First-principles data

According to HSE06 hybrid DFT, ScAsO3 in R3c has a theoretical smallest direct band-gap energy E_g,dir of 2.24 eV.
At the r2SCAN+U level, Ba2CoGe2O7 in P-421m shows a magnetic moment of 0.0 μ_B/atom. As measured, Ba2CoGe2O7 (P-421m) has a saturation moment per atom of 0.2583 μB (in a saturating field, along c, 0.5 K, pulsed-field magnetization).